First-principles data

## ScNbO4 in No. 115
GW (G0W0 from PBE) results
theoretical E_gap: 3.0 eV
experiment: ScNbO4 (monoclinic wolframite-type, P2/c): band gap = 4.8 eV (powder, UV-vis diffuse reflectance)

## Lu2Zr2O7 pyrochlore
DFT-r2SCAN results
theoretical E_gap: 2.8 eV

## wurtz-stannite Li2CdSnS4, +3.6% equibiaxial strain in (001)
PBE0@PBE results
theoretical E_gap: 3.4 eV
experiment: unstrained Li2CdSnS4 (Pmn21): band gap = 3.26 eV (powder, diffuse reflectance)

## Cs2CdSnBr5Cl in No. 38, P = 2 GPa
HSE06@PBE results
theoretical E_gap: 0.8 eV